Simulation summary

crystal, symmetry, functional, volume [Å3/atom], experiment
α′-Ag₃In, "Pm3̄m, No. 221", PBEsol, 17.7, volume 17.79 Å³/atom (diffraction)